Calculated properties

diamond cubic Si (Fd-3m) was studied in WC, where its volume equals 20 Å³ per atom. In experiments on Si (Fd-3m), the volume is 20.02 Å³/atom (298 K, diffraction).

Within DFT-PBE, SrCaHfBiO6 (F-43m) is found to have a volume of 15 Å³ per atom.

TaGe (P63/mmc) was studied in DFT-PBE, where its volume equals 22 Å³ per atom.

TaVCSi (R3m, no. 160) (at 15 GPa) was studied in PET-OMat-S (machine-learned potential), where its volume equals 12 Å³ per atom.

Within DFT-PBEsol, BaSr2Cl6 (P-6) is found to have a volume of 26 Å³ per atom.

PtCoOSe (R3m, no. 160) (+1.6% (0001) biaxial strain) was studied in DFT-PBEsol, where its volume equals 14 Å³ per atom.

Within DFT (LDA), CuInSSe (I212121) (-4.5% biaxial strain in the (001) plane) is found to have a volume of 21 Å³ per atom.

Within MACE-MPA-0 (machine-learned potential), MgGeNSb (P3m1) is found to have a volume of 21 Å³ per atom.

PbGeZrTiO6 (Pmm2, no. 25) was studied in MACE-MPA-0 (machine-learned potential) (remark: doubtful: it relaxed to a cell whose proportions differ from the given one's by over 8%), where its volume equals 15 Å³ per atom.

Within MACE-MPA-0 (machine-learned potential), Hf2TaC3 (C2/m, no. 12) (C2/m site ordering, fraction of unlike pairs = 44%) is found to have a volume of 12 Å³ per atom.

Within rev-vdW-DF2, Fe2PAsSe6 (Cm) is found to have a volume of 21 Å³ per atom.

Hf7CN6 (R-3m, no. 166) (-2% (0001) biaxial strain) was studied in PET-OMat-S (machine-learned potential), where its volume equals 12 Å³ per atom.

Within DFT-PBEsol, WMo2N3 (Cmc21) (at 10 GPa) is found to have a volume of 10 Å³ per atom.

Within SevenNet-0+D3(BJ) (machine-learned potential), CaCl2-type CaBr2 (Pnnm) is found to have a volume of 32 Å³ per atom. As measured, it has a volume of 32.74 Å³/atom (diffraction).

KRuMnAs2 (I-4m2, no. 119) was studied in PET-OMat-S (machine-learned potential), where its volume equals 22 Å³ per atom.

GaAlNP (P3m1) (-1% biaxial strain in the (0001) plane) was studied in DFT-PBEsol, where its volume equals 15 Å³ per atom.